First-principles data

## Ag1 Al1 Cd1 Te3 (Cm, No. 8)
HSEsol results
static dielectric constant: 9.6

## Mg2 Rb2 Te3 (C2/c, No. 15)
r2SCAN+rVV10 results
formation energy: -1.18 eV/atom

## Cd1 Hg1 S1 Se1 (R3m, No. 160)
DFT-r2SCAN results
lattice thermal conductivity in its best direction at 300 K by the Boltzmann equation in r2SCAN: 1.35 W/(m K)

## As2 Ca2 Mg2 O1 (C2/m, No. 12)
DFT-r2SCAN results
volume: 20.1 Å³/atom

## Sr3Ga3NbSi2O14 (P321)
DFT-HSE06 results
computed band gap: 5.41 eV

## Sr3Ag4Sb4 (Immm)
DFT-r2SCAN results
bulk modulus: 54 GPa

## Be2 Ca1 N2 (I4/mcm, No. 140), (0 0 1) face
DFT-r2SCAN results
remark: may be polar
surface energy: 2.12 J/m2

## tetragonal CsN3 (I4/mcm, No. 140)
DFT-r2SCAN results
formation energy: -0.19 eV/atom
observed: formation enthalpy -9.92 kJ/mol

## Cs1 O7 Pr1 Ta2 (P4/mmm, No. 123)
DFT-r2SCAN results
bulk modulus: 86 GPa

## Y4PtCu3 (Pmm2)
Meep, on r2SCAN results
wire-grid extinction ratio at 365 nm: 19.4 dB
wire-grid transmittance at 365 nm: 64 %

## Bi1 O6 Sc1 Sr2 (P21/c, No. 14)
DFT-HSE06 results
computed band gap: 3.76 eV

## Cu2 Se5 Sr2 Zr1 (C2/m, No. 12)
HSE06, with r2SCAN's spin-orbit correction results
computed band gap in the photodiode: 0.71 eV

## C14 TaMn2
r2SCAN+DMFT at 600 K with a fixed double counting results
resistivity's change with a tenth of the assumed scattering rate: 34 %
paramagnet's electronic thermal conductivity at 600 K by DMFT: 16.3 W/(m K)

## Cd2 In1 Sr1 (Amm2, No. 38), (1 1 3) face
DFT-r2SCAN results
surface energy: 0.69 J/m2

## KSnO2 (P21/c)
r2SCAN+rVV10 results
volume: 17.4 Å³/atom

## Au5 Sb1 Sn4 (R-3m, No. 166)
DFT-r2SCAN results
shear modulus: 14 GPa
Young's modulus: 40 GPa

## K2NiF4-type Sr2CrO4
DFT-r2SCAN results
bulk modulus: 143 GPa

## S2 Sc3 Se1 (P-3m1, No. 164), spin-orbit: if heavy
DFT-r2SCAN results
logarithmic mean energy of the phonons that couple in r2SCAN, with any correction for spin-orbit coupling: 15.3 meV
London penetration depth without defects in r2SCAN, with any correction for spin-orbit coupling: 54 nm
coherence length without defects in r2SCAN, with any correction for spin-orbit coupling: 59 nm
spread of the superconducting gap over the Fermi surface in r2SCAN, with any correction for spin-orbit coupling: 49 %
product of λ and the phonons' mean square energy in r2SCAN, with any correction for spin-orbit coupling: 279 meV²

## Hf3PtN (Pnma), (121) surface
DFT-r2SCAN results
work function: 3.04 eV

## β-In2S3
DFT-r2SCAN results
volume: 24.1 Å³/atom
observed: volume 23.49 Å³/atom (293 K, diffraction)

## Bi1 In3 S6 (P21/m, No. 11)
phonons at Γ and the response to a field (r2SCAN+rVV10) results
static permittivity, as AMSET was given it: 43.4
polar phonon's effective energy: 23 meV

## ScInS3 (R3c)
r2SCAN+rVV10 results
net magnetic moment: 0.00 μB/atom

## Al1 In4 Li1 Se8 (P-42m, No. 111)
r2SCAN+rVV10 results
shear modulus: 17 GPa
Young's modulus: 43 GPa

## Li2 S2 (P42/mnm, No. 136)
DFT-r2SCAN results
density: 1.67 g/cm³
energy above competing phases: 50 meV/atom
cohesive energy: 3.35 eV/atom

## TbSnO3Cl (C2/m)
r2SCANh results
static dielectric constant: 9.8

## Cu6 Mn9 O20 (Cm, No. 8)
r2SCAN+U results
density: 5.40 g/cm³
energy above competing phases: 25 meV/atom

## Ba2 O5 Sc2 (Ima2, No. 46)
DFT-HSE06 results
computed least direct gap: 4.31 eV
computed band gap with spin-orbit coupling: 4.31 eV
density: 5.05 g/cm³
energy above competing phases: 23 meV/atom

## CaSnF6 (Fm-3m)
DFT-r2SCAN results
net magnetic moment: 0.00 μB/atom

## Ce2ZnBi4 (P-4m2)
DFT-r2SCAN results
computed band gap: 0.00 eV

## Mg2 Pd3 Sb1 (P-3m1, No. 164)
r2SCAN, for the best-conducting or the mean polarisation results
remark: above a zero of ε1 at 4.06 eV that is too damped to count
energy of the lowest plasmon for the best-conducting or the mean polarisation: 15.03 eV

## Ce1 Cl1 O4 V1 (C2/m, No. 12)
r2SCAN+U results
shear modulus: 25 GPa
Young's modulus: 69 GPa

## Al2 P1 Sb1 (R3m, No. 160)
Boltzmann equation in r2SCAN results
share of the lattice thermal conductivity that is tunnelling between modes at 300 K by the Boltzmann equation in r2SCAN: 0.15 %
ratio of the best direction's lattice thermal conductivity to the worst's at 300 K by the Boltzmann equation in r2SCAN: 1.42
lattice thermal conductivity in its worst direction at 300 K by the Boltzmann equation in r2SCAN: 29.57 W/(m K)
mean width of the phonons, as a share of their frequency, at 300 K by the Boltzmann equation in r2SCAN: 0.41 %
mean lattice thermal conductivity in r2SCAN at 300 K: 37.9 W/(m K)